First-principles data

formula; symmetry; case; expt.; theory; remark; result
Ni₄In₅Ga₃; P4̄3m, No. 215; -; -; MACE-MPA-0 (machine-learned potential); without LO-TO splitting; ω_max(Γ) 211 cm-1
GeC; Pm, No. 6; -; -; DFT (PBE); -; cell volume per atom 12.6 Å³ per atom
Sr2HfTiO6; Pmm2; -; -; PET-OMat-S (machine-learned potential); -; cell volume per atom 13.4 Å³ per atom
Sn₂SSe; P4/mmm, No. 123; -; -; DFT (PBEsol); -; relative energy E_rel (reference: Pmm2 structure) 1.06 meV/atom
CaCr₄S₈; R3̄m, No. 166; AFM stacking of FM (101̄0) layers; -; DFT (PBE); doubtful: it includes the strain energy of another functional's geometry; ΔE vs. ferromagnetic start -6.51 meV per Cr atom
Bi2RuFeO6; R3; -; -; MACE-MPA-0 (machine-learned potential); -; "isotropic shear modulus μ (Hill approximation) 39.73 GPa; modulus of elasticity (Hill average) 105.4 GPa; elastic constant C11 169.3 GPa; elastic constant C12 98.33 GPa; elastic constant C13 68.69 GPa; elastic constant C33 122.5 GPa"
Be₂ZnBr₆; C222, No. 21; -; -; SevenNet-l3i5 (machine-learned potential); without LO-TO splitting; ω_max(Γ) 555 cm-1
In₃Ga; Cmmm, No. 65; under an applied pressure of 4 GPa; -; PET-OMat-S (machine-learned potential); without LO-TO splitting; ω_max(Γ) 141 cm-1
Sr₂HfZrO₆; Amm2, No. 38; -; -; DFT (PBE); -; "lattice constant a 8.308 Å; unit cell dimension b 5.872 Å; cell parameter along the c axis 5.904 Å; mass per unit volume 6.238 g/cc; ⟨dNN⟩ 2.185 Å"
ScGaO3; R32; -; -; DFT (PBE); -; electron effective mass m* 0.46 m_0
Cs₂HfZrBr₆; P3̄m1, No. 164; -; -; DFT (PBEsol); -; "mass per unit volume 5.368 g/cc; ⟨dNN⟩ 2.918 Å; lattice constant a 7.940 Å; cell parameter along the c axis 5.751 Å; average distance from the Zr site to its 8 nearest neighbors 2.796 Å"
PdPtSn₈; C222, No. 21; -; -; DFT (PBEsol); -; electronic density of states near the Fermi level (within about 0.2 eV) 0.362 states/eV per atom
fcc Ru; -; -; Ru (phase not stated): density = 12.45 g/cm³ (one of several solid forms); DFT (PBEsol); -; "mass per unit volume 12.54 g/cc; ⟨dNN⟩ 2.665 Å; lattice constant a 3.769 Å; average distance from the Ru site to its 12 nearest neighbors 2.665 Å"
epsilon-Hf₃N₂; -; (0001) biaxial strain, ε∥ = +2%, ε⊥ = 0; -; DFT (r2SCAN); -; "⟨dNN⟩ 2.295 Å; minimum first-shell distance around N 2.275 Å; distance from nitrogen to the furthest atom in its first coordination sphere 2.324 Å"
Cd₅HgS₆; P3m1, No. 156; -; -; DFT (r2SCAN); -; formation energy -0.70 eV/atom
NiCu; P4/nmm, No. 129; -; -; SevenNet-0 (machine-learned potential); -; cell volume per atom 11.4 Å³ per atom
CuAu-ordered Ga₂PAs; -; -; -; AM05; -; formation energy -0.36 eV/atom
NbBi₂O₆; Pbca, No. 61; under an applied pressure of 5 GPa; NbBi2O6 (Pbca): a = 5.426, b = 16.656, c = 5.428 Å (295 K, diffraction, on the paper's own axes); DFT (r2SCAN); -; "lattice constant a 5.354 Å; unit cell dimension b 5.303 Å; cell parameter along the c axis 16.21 Å; mass per unit volume 8.759 g/cc; ⟨dNN⟩ 2.083 Å; minimum first-shell distance around Bi 2.234 Å"
Ga₂AsCl; Pmn2₁, No. 31; biaxially strained by +1% in the (001) plane; -; HSE06@PBE; -; calculated band gap 1.36 eV
Ta₅VC₃N₃; Imm2, No. 44; -; -; DFT (PBE); -; electronic density of states near the Fermi level (within about 0.4 eV) 0.335 states/eV per atom
GeSn₃; C2/m, No. 12; under an applied pressure of 2 GPa; -; MACE-MPA-0 (machine-learned potential); -; cell volume per atom 31.0 Å³ per atom
Sb₄S₃Se₃; Pmc2₁, No. 26; +3.6% [001] uniaxial strain; -; PBEsol+D3; -; directional harmonic mean hole mass ⟨1/mh*⟩⁻¹ 0.584 m_0
PdGe; P6₃mc, No. 186; constrained to the PbGe lattice; -; DFT (PBEsol); -; lowest q = 0 optical phonon frequency ν_opt (minus sign if imaginary) -42.02 cm-1
Ru₃Pt; Imm2, No. 44; (001) biaxial strain, ε∥ = +2.25%, ε⊥ = 0; -; DFT (r2SCAN); -; "⟨dNN⟩ 2.702 Å; minimum first-shell distance around Ru 2.701 Å; distance from ruthenium to the furthest atom in its first coordination sphere 2.790 Å"